Computed values

crystal  space group  case  theory  remark  result  expt.
Ta<sub>5</sub>Rh<sub>4</sub>Co  P4/mmm  -  HSE06  -  theoretical E<sub>g</sub> 0.00 eV  -
Mn<sub>2</sub>IrNi<sub>3</sub>Ga<sub>2</sub>  P-4m2  -  r2SCAN  -  net magnetic moment μ 1.14 μB per atom  -
C<sub>2</sub>H<sub>6</sub>N<sub>4</sub>Se<sub>2</sub>  P2<sub>1</sub>/c  +1.5% biaxial strain in the (001) plane  r2SCAN+D3(BJ)  -  cell length a 6.344 angstrom; b lattice parameter 4.786 angstrom; lattice constant c 11.81 angstrom; mass per unit volume 2.527 g cm⁻³; average nearest-neighbor distance 1.184 angstrom; min. C–1NN distance 1.313 angstrom  -
Co<sub>6</sub>Sn<sub>5</sub>Al  Cmmm  +1.2% biaxial strain in the (010) plane  r2SCAN  -  density of states N(E) averaged over approximately E<sub>F</sub> ± 0.4 eV 0.243 states/eV per atom; electron spin polarization in an energy window around E<sub>F</sub> 14.16 %; maximum atom-resolved spin moment 1.028 μ_B; strain-induced change in total energy 2.152 meV atom⁻¹; half-trace of the in-plane stress tensor (compression negative) 1.813 GPa  -
CoCuAuNi<sub>2</sub>  P4mm  +1.6% biaxial strain in the (001) plane, other dimensions held  HSE06  doubtful: the cell isn't fully relaxed  density of states N(E) averaged over approximately E<sub>F</sub> ± 0.2 eV 0.291 states/eV per atom; electron spin polarization in an energy window around E<sub>F</sub> -16.16 %; maximum atom-resolved spin moment 1.958 μ_B; strain-induced change in total energy -12.53 meV atom⁻¹; half-trace of the in-plane stress tensor (compression negative) 3.283 GPa  -
Mg2CoAl  P63/mmc  -  WC  -  theoretical E<sub>g</sub> 0.00 eV  -
ZnHg4Se2Te3  C2/m  -  PBEsol+D3(BJ)  -  density of states N(E) averaged over approximately E<sub>F</sub> ± 0.2 eV 0.472 states/eV per atom  -
BeHgZn3Se5  C222  ordered C2 structure with 40% unlike-atom pairs  HSE12  doubtful: it includes the strain energy of another functional's geometry  energy relative to the Imm2 ordering with 40% unlike pairs 1.620 meV atom⁻¹  -
tetragonal YC2  I4/mmm  +2% uniaxial strain along [110]  LDA  -  density of states N(E) averaged over approximately E<sub>F</sub> ± 0.2 eV 0.239 states/eV per atom; average Fermi velocity 9.815 10⁵ m/s; strain-induced change in total energy 3.603 meV atom⁻¹; uniaxial stress (tension positive) 4.410 GPa  -
Ba<sub>2</sub>CuO<sub>3</sub>  Immm  +1.2% uniaxial strain along [010]  r2SCAN  -  cell length a 3.784 angstrom; b lattice parameter 4.165 angstrom; lattice constant c 13.03 angstrom; mass per unit volume 6.246 g cm⁻³; average nearest-neighbor distance 2.197 angstrom; min. Cu–1NN distance 1.914 angstrom  -
RuNi4Al5  P4/mmm  +1.5% uniaxial strain along [001]  SevenNet-l3i5 (machine-learned potential)  -  strain-induced change in total energy 0.792 meV atom⁻¹; uniaxial stress (tension positive) 1.343 GPa  -
TaCo2Al  Fm-3m  +0.5% biaxial strain in the (001) plane  PBEsol  -  density of states N(E) averaged over approximately E<sub>F</sub> ± 0.2 eV 0.419 states/eV per atom; average Fermi velocity 2.910 10⁵ m/s; electron spin polarization in an energy window around E<sub>F</sub> 20.41 %; maximum atom-resolved spin moment 0.976 μ_B; strain-induced change in total energy 0.582 meV atom⁻¹; half-trace of the in-plane stress tensor (compression negative) 1.609 GPa  unstrained TaCo2Al (Fm-3m): ordered moment = 0.75 μB (for Co)
LiCoC<sub>4</sub>O<sub>4</sub>  P-43m  at 8 GPa  PET-OMat-S (machine-learned potential)  -  volume 15.1 Å³ per atom  -
LiCd<sub>2</sub>GaTe<sub>4</sub>  I-4  -  r2SCAN  -  B<sub>0</sub> 35 GPa  -
ThCr2Si2-type NpCo<sub>2</sub>Si<sub>2</sub>  -  -  PBEsol  not the ground state  mass per unit volume 9.697 g cm⁻³; average nearest-neighbor distance 2.392 angstrom; cell length a 3.805 angstrom; lattice constant c 9.722 angstrom; mean Co-site bond distance (CN = 4) 2.250 angstrom  a = 3.877, c = 9.732 Å (ThCr2Si2 type)
C<sub>7</sub>H<sub>5</sub>Cl<sub>2</sub>NO<sub>2</sub>  P-1  -  rVV10  without LO-TO splitting  highest phonon wavenumber at q = 0 (without LO–TO splitting) 3334 cm^-1  -
tetragonal YSi<sub>2</sub>  -  +2.4% biaxial strain in the (001) plane  r2SCAN  -  ε<sub>⊥</sub> (normal to the (001) plane) -4.232 %  -
ZrWN<sub>2</sub>  P-6  -1% biaxial strain in the (0001) plane  PBEsol  -  theoretical E<sub>g</sub> 0.00 eV  -
ordered MgTe<sub>0.2</sub>Se<sub>0.8</sub>  Immm  +2% biaxial strain in the (100) plane  HSE06  -  effective mass of electrons 0.28 m_0  -
Ba<sub>4</sub>NiAgO<sub>8</sub>  Cmmm  -  PET-OMat-S (machine-learned potential)  -  volume 16.2 Å³ per atom  -
SrAu<sub>3</sub>Ni<sub>2</sub>  P6/mmm  -  SevenNet-0 (machine-learned potential)  -  volume 18.8 Å³ per atom  -
NiVSb<sub>2</sub>  P6<sub>3</sub>/mmc  -  HSE06  -  volume 17.9 Å³ per atom  -
MgZnAsH  R-3m  -  PBEsol  -  effective mass of electrons 0.23 m_0  -
LaRuIrAsP  C222<sub>1</sub>  -  PBEsol  -  formation energy per atom -0.91 eV per atom  -
Ag<sub>2</sub>CdSnSe<sub>4</sub>  Ama2  -  PBEsol  doubtful: it relaxed to a cell whose proportions differ from the given one's by over 8%  volume 27.3 Å³ per atom  -
InBPSb  P3m1  -  BEEF-vdW  -  formation energy per atom 0.16 eV per atom  -
FePd3  I4/mmm  -  MACE-MPA-0 (machine-learned potential)  -  G<sub>Hill</sub> 65.76 GPa; Young's modulus E in the Hill approximation 174.8 GPa; C11 215.5 GPa; C12 152.7 GPa; C13 143.3 GPa; C33 220.1 GPa  -
TiTa<sub>2</sub>Si<sub>2</sub>  P4/mbm  -  r2SCAN  -  formation energy per atom -0.72 eV per atom  -
K2NiF4-type Sr<sub>2</sub>RuO<sub>4</sub>  -  at 15 GPa  PBEsol+DMFT  -  theoretical E<sub>g</sub> 0.00 eV  -
PbC<sub>2</sub>O<sub>4</sub>  C2/c  +1.6% biaxial strain in the (010) plane  rev-vdW-DF2  doubtful  m<sub>h</sub>* (harmonic average over directions) 1.796 m_0  -
C<sub>8</sub>H<sub>6</sub>BrN<sub>3</sub>O<sub>2</sub>  P-1  +2.4% biaxial strain in the (001) plane, other dimensions held  r2SCAN+D3(BJ)  -  average nearest-neighbor distance 1.215 angstrom; min. Br–1NN distance 1.896 angstrom; longest Br–neighbour distance in the first coordination sphere 1.896 angstrom  -
TiVS4  P-3m1  on the lattice of HfVS4  PBEsol+DMFT  -  theoretical E<sub>g</sub> 0.00 eV  -